Mg₁₀LaPd₂ (P1̄) by HSE06 hybrid DFT → density of states within about 0.4 eV of the Fermi energy 0.434 states/eV per atom
L12 TiPd₃ (Pm3̄m), scandium replacing titanium, 11.1% Sc doping by HSE06 hybrid DFT (remark: doubtful: the average over energy may be far from the value at the Fermi level itself, and can even change the other way) → density of states within about 0.4 eV of the Fermi energy 0.284 states/eV per atom
NiCo₂Se₄ (I4₁/amd), sulfur replacing selenium, substituted fraction x = 1/16 by N12 → density of states within about 0.4 eV of the Fermi energy 0.545 states/eV per atom
Au₃Ag₇Zn (P3), neutral vacancy on the silver sublattice (next to 7 Ag, 2 Au and 2 Zn), simulation box of 33 atoms by HSEsol → density of states within about 0.4 eV of the Fermi energy 0.223 states/eV per atom
VMoIr6 (P-6m2), Cu substituting for Ir (site 2 of 2), 16.7% Cu by HSE06 hybrid DFT → density of states within about 0.4 eV of the Fermi energy 0.453 states/eV per atom
Ba₃MgLa₃Se₈ (R3̄m), neutral vacancy on the selenium sublattice (6-fold site), simulation box of 30 atoms by HSE06 hybrid DFT → density of states within about 0.4 eV of the Fermi energy 0.267 states/eV per atom
TiMoNi4Si9 (Cm), Co substituting for Ni (site 4 of 4), 1 in 12 by HSE06 hybrid DFT → density of states within about 0.4 eV of the Fermi energy 0.263 states/eV per atom
HfNb₂V₃N₆ (P3m1), neutral vacancy on the hafnium sublattice, simulation box of 48 atoms by HSE12 → density of states within about 0.4 eV of the Fermi energy 0.185 states/eV per atom
Mg14ZnGa (P-6m2) by DFT (PBEsol) → density of states within about 0.4 eV of the Fermi energy 0.373 states/eV per atom
V₂SnO₆ (P3̄1m), neutral interstitial tin, simulation box of 27 atoms by r2SCAN meta-GGA → density of states within about 0.4 eV of the Fermi energy 0.253 states/eV per atom, near-E_F spin polarization 89.52 %, total magnetic moment per cell 9.999 μB, maximum atom-resolved spin moment 1.300 μB
FeIr5 (Cmmm), neutral Fe vacancy, 48-atom cell by r2SCAN meta-GGA → density of states within about 0.4 eV of the Fermi energy 0.932 states/eV per atom, near-E_F spin polarization 1.41 %, total magnetic moment per cell 3.676 μB, maximum atom-resolved spin moment 3.265 μB
NbCo (Pmma) by DFT (PBEsol) → density of states within about 0.4 eV of the Fermi energy 1.109 states/eV per atom
YBCO-124 (Ba2YCu4O8) by MS1 → density of states within about 0.4 eV of the Fermi energy 0.207 states/eV per atom
AgGa₂Al₅ (C2/m), neutral vacancy on the gallium sublattice, simulation box of 32 atoms by r2SCAN+D4+SOC → density of states within about 0.4 eV of the Fermi energy 0.344 states/eV per atom
PtPd5GeSi2 (Amm2) by optPBE-vdW → density of states within about 0.4 eV of the Fermi energy 0.229 states/eV per atom
Mg₄IrPtAl₂ (P6̄m2) by SG4 → density of states within about 0.4 eV of the Fermi energy 0.447 states/eV per atom
Hf₄Co₇Ge₆ (Im3̄m), cadmium replacing germanium, substituted fraction x = 1/12 by MS-B86bl → density of states within about 0.4 eV of the Fermi energy 0.408 states/eV per atom
La₆CoTe₂ (P31m), barium replacing lanthanum (13-fold site), substituted fraction x = 1/18 by r2SCAN+SOC → density of states within about 0.4 eV of the Fermi energy 1.025 states/eV per atom
La2Pt3InGe4 (P-4m2), neutral Ge-on-Pt antisite (5-fold site), 30-atom cell by r2SCAN meta-GGA → density of states within about 0.4 eV of the Fermi energy 0.278 states/eV per atom
cubic perovskite SrFeO₃, indium replacing iron, substituted fraction x = 1/7 by HSE06 hybrid DFT → density of states within about 0.4 eV of the Fermi energy 0.070 states/eV per atom, near-E_F spin polarization 72.98 %, total magnetic moment per cell 23 μB, maximum atom-resolved spin moment 3.407 μB
MgYNiCu (F4̄3m), cadmium replacing magnesium, substituted fraction x = 1/8 by r2SCAN+rVV10 → density of states within about 0.4 eV of the Fermi energy 0.644 states/eV per atom
Cu3Nb2O8 (P-1) by r2SCAN meta-GGA (remark: not the ground state) → density of states within about 0.4 eV of the Fermi energy 0.045 states/eV per atom, near-E_F spin polarization -26.60 %, maximum atom-resolved spin moment 0.681 μB; vs experiment: ordered moment = 0.89 μB (triclinic, polar helicoidal magnetic phase, powder, for Cu, 1.6 K)
Pt₃GaO₈ (R3̄m), silicon replacing gallium, substituted fraction x = 1/4 by rVV10 → density of states within about 0.4 eV of the Fermi energy 0.582 states/eV per atom
NbPtS₂TeSe (P1) by HSE06+D3(BJ) → density of states within about 0.4 eV of the Fermi energy 0.362 states/eV per atom
Ba₃Cu₄P₄ (P3̄m1) by HSEsol → density of states within about 0.4 eV of the Fermi energy 0.317 states/eV per atom
SrAu₃Ge (C2/m), neutral interstitial strontium, simulation box of 30 atoms by r2SCAN meta-GGA (remark: doubtful: the average over energy may be far from the value at the Fermi level itself, and can even change the other way) → density of states within about 0.4 eV of the Fermi energy 0.357 states/eV per atom
AuSnSb (P3m1), neutral tin-on-gold antisite, simulation box of 27 atoms by r2SCAN+D3(BJ) → density of states within about 0.4 eV of the Fermi energy 0.486 states/eV per atom
ordered CaZn₂Ga₁.₅Al₀.₅ (C222), indium replacing gallium (5-fold site), substituted fraction x = 1/9 by HSE06 hybrid DFT → density of states within about 0.4 eV of the Fermi energy 0.298 states/eV per atom
C38-type MnAlGe, nickel replacing aluminum, substituted fraction x = 1/8 by DFT (PBEsol) → density of states within about 0.4 eV of the Fermi energy 0.486 states/eV per atom, near-E_F spin polarization -15.70 %, total magnetic moment per cell 14.65 μB, maximum atom-resolved spin moment 1.966 μB
Zr6AuSn2 (P31m) by r2SCAN+D3(BJ)+SOC → density of states within about 0.4 eV of the Fermi energy 0.889 states/eV per atom
Ti₂MnFePt₂Al₂ (P4̄m2), cobalt replacing iron, substituted fraction x = 1/4 by DFT (PBEsol) → density of states within about 0.4 eV of the Fermi energy 0.505 states/eV per atom, near-E_F spin polarization 11.10 %, total magnetic moment per cell 4.679 μB, maximum atom-resolved spin moment 1.346 μB
Hf2Nb4CN5 (P3m1), neutral Nb vacancy (site 4 of 4), 48-atom cell by r2SCAN+SOC → density of states within about 0.4 eV of the Fermi energy 0.283 states/eV per atom